Computed values

We ran HSE12 on BaF₆InV in P3m1, trigonal (parallel spin alignment) and found that its calculated band gap is 3.76 eV. We ran HSE06 on HfTa2N in P4/nmm and found that its calculated band gap is 0.00 eV. When silicon(IV) bromide in I4̄3m, cubic (pressure: 0.5 GPa) is calculated with HSE06+D3, the calculated band gap is 5.42 eV. We ran vdW-DF2 on carbon diselenide in P4₂/mnm, tetragonal (optimized under 3 GPa with P41212 as input) and found that its calculated band gap is 1.51 eV. When Ba₂IrO₄ in I4/mmm, tetragonal (biaxial ε_∥ = +1%, (001) plane) is calculated with HISS+SOC, the calculated band gap is 0.00 eV. In the lab, Ba2IrO4 (I4/mmm) shows a band gap of 0.11 eV (film, 295 K, optical absorption edge). We ran HSE06 on AlInSb₂ in R3m, rhombohedral (+2% equibiaxial strain in (0001), other strain components zero) and found that its calculated band gap is 0.74 eV. We ran LDA on vacancy-ordered double perovskite Rb2SeBr6 in Fm-3m (-2.4% uniaxial strain along [111]) and found that its calculated band gap is 1.69 eV. We ran r2SCAN on CdPb₄Se₂Te₃ in R3m, rhombohedral and found that its calculated band gap is 0.87 eV. When Ge6SiC in P3m1 is calculated with GFN1-xTB (tight binding), the calculated band gap is 0.00 eV. We ran GLLB-SC on Ba3V2O8 in R-3m (+2% biaxial strain in the (0001) plane) and found that its calculated band gap is 5.93 eV. Experimentally, unstrained Ba3V2O8 (R-3m) has a band gap of 3.57 eV (powder, UV-vis diffuse reflectance). When C₄H₆N₂Te₂Pb in Pmmn, orthorhombic (pressure: 1 GPa) is calculated with GW (G₀W₀@HSE06), the calculated band gap is 3.40 eV. We ran GW (G₀W₀@HSE06) on Cl₃OP in Pmn2₁, orthorhombic (pressure: 3 GPa) and found that its calculated band gap is 8.45 eV.